V7Pt [I4/mmm] was studied in r2SCAN meta-GGA, where its a-axis length equals 4.220 Å, its c equals 11.98 Å, its D_calc equals 8.590 g/cc and its mean NN distance equals 2.553 Å.

Within HSE06 hybrid DFT, Nb2Co2GaSb [I-42d] is found to have an a-axis length of 5.783 Å, a c of 11.54 Å, a D_calc of 8.521 g/cc, a mean NN distance of 2.469 Å and an average nearest-neighbor distance around Sb (CN = 4) of 2.506 Å.

Within r2SCAN meta-GGA, RbAgGaF6 [C2] is found to have an a-axis length of 5.730 Å, a lattice parameter b of 9.403 Å, a c of 5.915 Å, a D_calc of 3.931 g/cc, a mean NN distance of 2.020 Å and a conventional unit-cell parameter β of 91.79 °.

ordered In0.6Ga0.4As0.2Sb0.8 [R3m] (-2.25% uniaxial strain along [0001]) was studied in r2SCAN meta-GGA, where its a-axis length equals 4.479 Å, its c equals 53.40 Å, its D_calc equals 5.615 g/cc, its mean NN distance equals 2.655 Å, its minimum first-shell distance around In equals 2.698 Å and its maximum distance from In to its first-shell neighbors equals 2.813 Å.

Hf2NbC3 [P-3m1] (+1.6% uniaxial strain along [0001]) was studied in r2SCAN meta-GGA, where its a-axis length equals 3.230 Å, its c equals 8.071 Å, its D_calc equals 11.07 g/cc, its mean NN distance equals 2.290 Å, its minimum first-shell distance around Nb equals 2.271 Å and its maximum distance from Nb to its first-shell neighbors equals 2.271 Å.

Within r2SCAN meta-GGA, Y2AsN [P4/mmm] (at 5 GPa) is found to have an a-axis length of 3.776 Å, a c of 5.374 Å, a D_calc of 5.780 g/cc, a mean NN distance of 2.670 Å, a minimum first-shell distance around As of 2.670 Å and a maximum distance from As to its first-shell neighbors of 2.687 Å.

ordered Ge0.5Si0.5O2 [Cmmm] (+1.6% biaxial strain in the (010) plane) was studied in r2SCAN meta-GGA, where its a-axis length equals 6.144 Å, its lattice parameter b equals 6.087 Å, its c equals 2.820 Å, its D_calc equals 5.187 g/cc, its mean NN distance equals 1.826 Å and its minimum first-shell distance around Si equals 1.808 Å.

Within HSE06 hybrid DFT, Pb2SnS2Te [P-3m1] (+1.2% uniaxial strain along [0001]) is found to have an a-axis length of 4.292 Å, a c of 10.69 Å, a D_calc of 7.062 g/cc, a mean NN distance of 3.012 Å, a minimum first-shell distance around Te of 3.213 Å and a maximum distance from Te to its first-shell neighbors of 3.213 Å.

Within r2SCAN meta-GGA, NiAs-type IrSn [P63/mmc] (at 6 GPa) is found to have an a-axis length of 3.940 Å, a c of 5.592 Å, a D_calc of 13.74 g/cc, a mean NN distance of 2.670 Å, a minimum first-shell distance around Sn of 2.670 Å and a maximum distance from Sn to its first-shell neighbors of 2.670 Å. When IrSn (NiAs type, P63/mmc) at ambient pressure is measured, a = 3.988, c = 5.567 Å.

Within r2SCAN meta-GGA, NaLi2BiBr6 [R-3] (+0.75% biaxial strain in the (0001) plane) is found to have an a-axis length of 7.033 Å, a c of 20.67 Å, a D_calc of 4.080 g/cc, a mean NN distance of 2.748 Å, a minimum first-shell distance around Na of 2.969 Å and a maximum distance from Na to its first-shell neighbors of 2.969 Å.

ordered CdS0.5Se0.5 [I41/amd] (at 2 GPa) was studied in r2SCAN meta-GGA, where its a-axis length equals 5.529 Å, its c equals 11.04 Å, its D_calc equals 6.609 g/cc and its mean NN distance equals 2.703 Å.

AgIn2AsS2 [I-4m2] (at 1 GPa) was studied in HSE06 hybrid DFT, where its a-axis length equals 4.150 Å, its c equals 17.85 Å, its D_calc equals 5.150 g/cc, its mean NN distance equals 2.529 Å, its minimum first-shell distance around S equals 2.505 Å and its maximum distance from S to its first-shell neighbors equals 2.561 Å.

Sn2Ge3S2Se3 [R3m] (at 0.5 GPa) was studied in GGA-PBEsol, where its a-axis length equals 3.950 Å, its c equals 49.46 Å, its D_calc equals 5.638 g/cc and its mean NN distance equals 2.725 Å.

Within GGA-PBEsol, FeB2 (iron diboride) [Pmmn] is found to have an a-axis length of 2.752 Å, a lattice parameter b of 4.373 Å, a c of 3.733 Å, a D_calc of 5.728 g/cc and a mean NN distance of 1.869 Å.

Within r2SCAN meta-GGA, Ta2InC [R3m] is found to have an a-axis length of 3.131 Å, a c of 21.87 Å, a D_calc of 13.11 g/cc and a mean NN distance of 2.390 Å.

Within r2SCAN meta-GGA, FeB-type HfSi [Pnma] (+1.5% biaxial strain in the (100) plane) is found to have an a-axis length of 6.785 Å, a lattice parameter b of 3.830 Å, a c of 5.304 Å, a D_calc of 9.953 g/cc, a mean NN distance of 2.598 Å and a minimum first-shell distance around Si of 2.484 Å. Measurements on HfSi (Pnma) find a = 6.889, b = 3.772, c = 5.223 Å (diffraction, on the paper's own axes). Measurements on unstrained HfSi (FeB type, Pnma) find a density of 10.27 g/cm³.

Within r2SCAN meta-GGA, perovskite strontium ferrate(IV) is found to have an a-axis length of 3.827 Å, a D_calc of 5.674 g/cc and a mean NN distance of 2.072 Å. In experiments on SrFeO3 (Pm-3m), a = 3.85 Å (perovskite) and the density is 5.488 g/cm³ (perovskite, from unit-cell volume).

scheelite calcium wolframate (-2% uniaxial strain along [001]) was studied in r2SCAN meta-GGA, where its a-axis length equals 5.267 Å, its c equals 11.11 Å, its D_calc equals 6.203 g/cc, its mean NN distance equals 1.892 Å, its minimum first-shell distance around Ca equals 2.409 Å and its maximum distance from Ca to its first-shell neighbors equals 2.478 Å. Measurements on unstrained CaWO4 (I41/a) find a density of 6060 kg/m³. Measurements on unstrained CaWO4 (scheelite, I41/a) find a = 5.24, c = 11.35 Å (powder, XRD).

Within r2SCAN meta-GGA, Ta2VB4 [Immm] is found to have an a-axis length of 3.080 Å, a lattice parameter b of 3.226 Å, a c of 13.82 Å, a D_calc of 11.03 g/cc and a mean NN distance of 2.009 Å.

Ca4YScSe6 [C2/m] was studied in r2SCAN meta-GGA, where its a-axis length equals 7.099 Å, its lattice parameter b equals 12.36 Å, its c equals 7.098 Å, its D_calc equals 4.348 g/cc, its mean NN distance equals 2.855 Å and its conventional unit-cell parameter β equals 109.7 °.

Within HSE06 hybrid DFT, NaCuS [P63/mmc] is found to have an a-axis length of 3.940 Å, a c of 8.054 Å, a D_calc of 3.638 g/cc, a mean NN distance of 2.529 Å and an average nearest-neighbor distance around Na (CN = 12) of 3.038 Å.

Within HSE06 hybrid DFT, BeCdSeTe [Pmm2] (+1% biaxial strain in the (100) plane) is found to have an a-axis length of 4.015 Å, a lattice parameter b of 4.171 Å, a c of 6.123 Å, a D_calc of 5.311 g/cc, a mean NN distance of 2.450 Å and a minimum first-shell distance around Te of 2.477 Å.

CdI2-type stannic selenide (+2.25% uniaxial strain along [1-100]) was studied in r2SCAN+D3(BJ), where its a-axis length equals 3.885 Å, its c equals 6.177 Å, its D_calc equals 5.768 g/cc, its mean NN distance equals 2.710 Å, its minimum first-shell distance around Sn equals 2.710 Å and its maximum distance from Sn to its first-shell neighbors equals 2.744 Å. Experiment gives unstrained SnSe2 (CdI2-type layered, P-3m1) a = 3.83 Å (single crystal, HRTEM). Experiment gives unstrained SnSe2 (trigonal, P-3m1) a density of 6.01 g/cm³.

ordered Mg0.5Zn0.5O [P-3m1] was studied in r2SCAN meta-GGA, where its a-axis length equals 2.996 Å, its c equals 14.69 Å, its D_calc equals 5.310 g/cc, its mean NN distance equals 2.113 Å, its minimum first-shell distance around O equals 2.094 Å and its maximum distance from O to its first-shell neighbors equals 2.140 Å.

Within r2SCAN meta-GGA, Hf3BN2 [Immm] is found to have an a-axis length of 3.273 Å, a lattice parameter b of 4.606 Å, a c of 9.823 Å, a D_calc of 12.88 g/cc and a mean NN distance of 2.303 Å.

Within r2SCAN meta-GGA, In5AlAs3Bi3 [P3m1] (-1% uniaxial strain along [11-20]) is found to have an a-axis length of 4.500 Å, a c of 22.14 Å, a D_calc of 6.255 g/cc, a mean NN distance of 2.670 Å, a minimum first-shell distance around In of 2.641 Å and a maximum distance from In to its first-shell neighbors of 2.918 Å.

Within r2SCAN meta-GGA, Na3Sr3AsSb2 [P-62m] (at 1.5 GPa) is found to have an a-axis length of 8.018 Å, a c of 4.722 Å, a D_calc of 4.107 g/cc, a mean NN distance of 3.117 Å, a minimum first-shell distance around Na of 3.013 Å and a maximum distance from Na to its first-shell neighbors of 3.749 Å.

Within r2SCAN meta-GGA, Cu2CdSnSe3Te [Cm] is found to have an a-axis length of 8.431 Å, a lattice parameter b of 8.405 Å, a c of 7.182 Å, a D_calc of 5.788 g/cc, a mean NN distance of 2.494 Å and a conventional unit-cell parameter β of 125.4 °.

K4InBr5 [I4/m] was studied in r2SCAN meta-GGA, where its a-axis length equals 10.47 Å, its c equals 6.607 Å, its D_calc equals 3.078 g/cc, its mean NN distance equals 3.296 Å and its average nearest-neighbor distance around Br (CN = 6) equals 3.308 Å.

GeBi2Te4 [R-3m] (-1.5% uniaxial strain along [1-100]) was studied in r2SCAN+rVV10, where its a-axis length equals 4.288 Å, its c equals 42.23 Å, its D_calc equals 7.347 g/cc, its mean NN distance equals 3.013 Å, its minimum first-shell distance around Te equals 2.981 Å and its maximum distance from Te to its first-shell neighbors equals 3.257 Å. Measurements on unstrained GeBi2Te4 (hexagonal, R-3m) find a density of 7.54 g/cm³ (experimental density). Measurements on unstrained GeBi2Te4 (trigonal, R-3m) find a = 4.318, c = 41.259 Å (XRD).

Within r2SCAN meta-GGA, InAl2P3 [Imm2] (at 3 GPa) is found to have an a-axis length of 3.919 Å, a lattice parameter b of 11.76 Å, a c of 5.550 Å, a D_calc of 3.398 g/cc, a mean NN distance of 2.366 Å and a minimum first-shell distance around Al of 2.335 Å.

Within r2SCAN meta-GGA, Zr2S [P63/mmc] (+1.5% uniaxial strain along [0001]) is found to have an a-axis length of 3.432 Å, a c of 12.10 Å, a D_calc of 5.772 g/cc, a mean NN distance of 2.664 Å, a minimum first-shell distance around Zr of 2.664 Å and a maximum distance from Zr to its first-shell neighbors of 2.664 Å.